Simulation summary

Within RPBE, ordered NiSe0.5S0.5 (P-6m2) (+5.4% shear strain between [1-100] and [0001]) is found to have a mean Fermi velocity of 3.507 10⁵ m/s, an energy relative to the unstrained cell of -0.266 meV/atom and a shear stress of -0.099 GPa.
ordered NiGe0.5Si0.5 (P2_1) was studied in GGA-PBEsol, where its volume equals 12 Å³ per atom.
Within GGA-PBEsol, Co2PdFe (P21/m) (-2.25% biaxial strain in the (001) plane) is found to have a magnetic moment of 1.6 μB per atom.
ZrWMo2N4 (P2/m) (+2% biaxial strain in the (010) plane, other dimensions held) was studied in GGA-PBEsol, where its theoretical band gap equals 0.0 eV.
Within PET-MAD-S 1.6 (machine-learned potential), a free-standing 2D crystal of ordered GeS0.5Se0.5 (+1.2% biaxial strain in its plane) (remark: doubtful: it relaxed to a cell whose proportions differ from the given one's by over 8%) is found to have a lowest optical phonon at the zone centre (negative if imaginary) of 89.71 cm⁻¹.
Pb4FeRuTa2O12 (I4/mmm) was studied in optB86b-vdW, where its magnetic moment equals 0.3 μB per atom.
HfNbZr2Si4 (Pm) was studied in PET-OMat-S (machine-learned potential), where its volume equals 17 Å³ per atom.
Within GGA-PBEsol, RuSbS (P21/c) is found to have a density of 7.815 g/cm³, a mean distance to the nearest neighbour of 2.402 Å, a lattice constant a of 6.177 Å, a lattice constant b of 6.108 Å, a lattice constant c of 6.185 Å and a β of the conventional cell of 111.8 °. Measurements on RuSbS (P21/c) find a density of 7.76 g/cm³ (arsenopyrite type, 298 K, X-ray density).
GaBNAs (P-6m2) was studied in RPBE+D3, where its electron effective mass equals 0.17 electron masses.
ordered W0.5Mo0.5S1.25Te0.75 (Cm) (+1.5% biaxial strain in the (010) plane, other dimensions held) was studied in PBE+D3(BJ), where its theoretical band gap equals 1.0 eV.
Within SevenNet-l3i5 (machine-learned potential), Ni3Pt2Co4Fe5 (P4mm) (+3% uniaxial strain along [001]) (remark: doubtful: it relaxed to a cell whose proportions differ from the given one's by over 8%) is found to have a volume of 12 Å³ per atom.
BeY2As2Te (P-6m2) was studied in r²SCAN, where its electron effective mass equals 0.57 electron masses.
Within GGA-PBE, PtHfS2Se2 (P3m1) (remark: doubtful: it includes the strain energy of another functional's geometry) is found to have a formation energy of -1.0 eV per atom.
Pt2Au2CdGe (P-6m2) (on the lattice of Ni2Au2CdGe) was studied in GGA-PBE, where its mean distance to the nearest neighbour equals 2.619 Å and its mean distance from the Pt site to its 11 nearest neighbours equals 2.780 Å.
Within GGA-PBE, Cu6SbAsS8 (Pm) is found to have a density of states within about 0.4 eV of the Fermi level of 0.308 states/eV per atom.
Within GW (G0W0@PBE), ordered GaTe0.25Se0.5S0.25 (P3m1) is found to have a theoretical band gap of 1.3 eV.
VW (Cmmm) (-3% biaxial strain in the (001) plane) was studied in GGA-PBE, where its volume equals 14 Å³ per atom.
NiPd (Pmmn) was studied in GGA-PBEsol, where its magnetic moment equals 0.5 μB per atom.
Within GGA-PBE, a sheet of NbSnSe4 (on the lattice of VSnSe4) is found to have a work function of 5.1 eV.
A free-standing 2D crystal of ZrSnS2Te2 was studied in rev-vdW-DF2, where its density of states within about 0.2 eV of the Fermi level equals 0.288 states/eV per atom.
ordered W0.75Mo0.25S2 (P-6m2) was studied in r2SCAN+rVV10, where its theoretical band gap equals 1.0 eV. Experimentally, W0.75Mo0.25S2 (alloy, P63/mmc) has an optical gap of 1.9 eV (1 layer, reflectance contrast at room temperature).
Pb2SnLa (P4/mmm) was studied in r²SCAN, where its volume equals 29 Å³ per atom.
Zn4SSeTe2 (Pm) was studied in SevenNet-0 (machine-learned potential), where its formation energy equals -0.6 eV per atom.
MoN (molybdenum mononitride) (C2/m) was studied in LDA (remark: doubtful: the average over energy may be far from the value at the Fermi level itself, and can even change the other way), where its density of states within about 0.2 eV of the Fermi level equals 0.474 states/eV per atom.